## MnCoF4 (space group Cmmm)
GGA-PBEsol results
remark: not the ground state
unit-cell parameter a: 6.711 Å
cell parameter along the b axis: 6.739 Å
cell length c: 3.243 Å
density ρ: 4.299 g cm⁻³
mean distance to the closest neighbouring atom: 2.035 Å
minimum atomic pair distance r_min: 1.997 Å

## L12 ScIr3 (111) (space group No. 221), 9.0 Å thin film
r²SCAN results
electronic DOS in a window of about ±0.2 eV centered on the Fermi energy: 0.931 states/eV per atom

## LaIn3, (111) slab, thickness ≈ 8 Å, Cd substituted for the outermost In
GGA-PBEsol results
mean distance to the closest neighbouring atom: 3.147 Å
vertical height h between the lowest and highest atoms: 5.473 Å
substituent–host nearest-neighbor distance in the film: 3.145 Å

## Cd2SeTe (space group R3m)
GGA-PBE results
remark: doubtful
theoretical widest band gap in the vicinity of the Fermi level: 0.254 eV

## FeNiB2, (010) slab, roughly 9 angstroms thick, using the ordered phase's crystallographic axes, outermost iron atoms replaced by cobalt
r²SCAN results
electronic DOS in a window of about ±0.2 eV centered on the Fermi energy: 0.444 states/eV per atom

## BiSbSeTe2 (space group No. 12), two-dimensional structure, thickness of 2 layers
HSE06@PBE results
CBM depth below vacuum: 4.29 eV

## Si4Ge3C (space group P-43m), Al substituting for Si, 1 in 16
GFN1-xTB (tight binding) results
electronic DOS in a window of about ±0.4 eV centered on the Fermi energy: 0.253 states/eV per atom

## W3MoS7Se (space group No. 156), neutral sulfur monovacancy (site 7 of 7), supercell of 48 atoms
PBE0@PBE results
theoretical widest band gap in the vicinity of the Fermi level: 1.338 eV
theoretical HOMO-LUMO energy gap ΔEHL: 1.338 eV

## thortveitite (Sc2Si2O7)
GGA-PBE results
atomic volume: 11.8 Å^3/atom
observed: volume 11.47 Å³/atom (diffraction)

## TiTaV2O8 (space group P2/m)
r²SCAN results
remark: doubtful: it includes the strain energy of another functional's geometry
energy relative to the composition-weighted average of TiV3O8 and TiTa3O8 in their P2/m forms: -75.67 meV/atom

## WSeTe (space group No. 186), two-dimensional structure, thickness of 3 layers
rev-vdW-DF2 results
theoretical lowest direct bandgap: 0.291 eV

## sphalerite-type CdSe
r2SCAN+rVV10 results
theoretical widest band gap in the vicinity of the Fermi level: 0.896 eV
theoretical HOMO-LUMO energy gap ΔEHL: 0.896 eV
observed: band gap 1.7 eV (zincblende, 300 K)

## WMo2Si6 (001) (space group No. 21), 19.6 Å thin film
LDA results
γ_surf: 2.27 J m-2

## Cd4P6ICl (space group No. 5)
revPBE results
remark: doubtful: it includes the strain energy of another functional's geometry
energy relative to the composition-weighted average of Cd2P3Cl and Cd2P3I in their C2/c forms: 2.340 meV/atom

## TiSnSe4 (space group P3m1), Cr substituting for Sn, 1 in 4
vdW-DF-cx results
remark: doubtful: the moment doesn't fit the electron count, so bands are partly filled on this k-mesh
theoretical HOMO-LUMO energy gap ΔEHL: 0.000 eV

## Zr3Co2Ni2Si5 (space group No. 25), manganese at the cobalt position (next to 6 Si and 2 Zr), with 25% manganese
r²SCAN results
electronic DOS in a window of about ±0.4 eV centered on the Fermi energy: 0.344 states/eV per atom

## LaZnSbO, (100) slab, roughly 8 angstroms thick, using the ordered phase's crystallographic axes, outermost antimony atoms replaced by arsenic
GGA-PBEsol results
mean distance to the closest neighbouring atom: 2.390 Å
vertical height h between the lowest and highest atoms: 6.027 Å
substituent–host nearest-neighbor distance in the film: 2.433 Å

## TeSeO6 (space group C2), sheet, 2 layers
HSE06@PBE results
CBM depth below vacuum: 6.24 eV

## PtNiSi2 (space group No. 31)
r²SCAN results
atomic volume: 13.6 Å^3/atom

## alpha-Ga2O3 (space group No. 167), neutral interstitial oxygen, supercell of 40 atoms
GGA-PBE results
theoretical widest band gap in the vicinity of the Fermi level: 1.771 eV
theoretical HOMO-LUMO energy gap ΔEHL: 1.771 eV
observed: undoped Ga2O3 (α, corundum, R-3c): band gap 5.1 eV

## Y3Ru (space group Pnma)
GGA-PBEsol results
atomic volume: 25.6 Å^3/atom

## NbNiSi (space group F-43m), (110) surface, 8.0 Å film
GGA-PBE results
electronic DOS in a window of about ±0.2 eV centered on the Fermi energy: 0.465 states/eV per atom

## ZrTiO4 (100) (space group No. 5), 9.7 Å thin film
SevenNet-l3i5+D3(BJ) (machine-learned potential) results
γ_surf: 1.08 J m-2

## GaAl2P2As (010) (space group No. 44), 3.9 Å thin film
HSE06@PBE results
E_vac − E_VBM: 6.11 eV

## BeAlB, (110) film, about 9 Å thick, with Zn for the outermost Al
GGA-PBE results
work function: 4.84 eV

## TiCrH (010) (space group No. 38), 4.8 Å thin film
PET-OMat-S (machine-learned potential) results
γ_surf: 1.96 J m-2

## PtNi2 (space group No. 164), -3% biaxial strain in the (0001) plane ({111} of the parent cubic lattice)
GGA-PBEsol results
unit-cell parameter a: 2.550 Å
cell length c: 6.291 Å

## GeSe, neutral selenium monovacancy in a sheet, supercell of 36 atoms
HSE results
remark: doubtful
CBM depth below vacuum: 3.59 eV

## face-centered tetragonal In (100), 5.0 Å thin film
WC results
remark: doubtful
electronic DOS in a window of about ±0.2 eV centered on the Fermi energy: 0.560 states/eV per atom

## Pt2TeSe3 (space group No. 10)
LDA results
electronic DOS in a window of about ±0.4 eV centered on the Fermi energy: 0.302 states/eV per atom

## IrPtGeSi (space group Pmn21), (010) surface, 11.0 Å film
GGA-PBEsol results
work function: 4.84 eV

## ScGaO3 (space group C2/m), (100) surface, 19.0 Å film
GGA-PBE results
γ_surf: 0.51 J m-2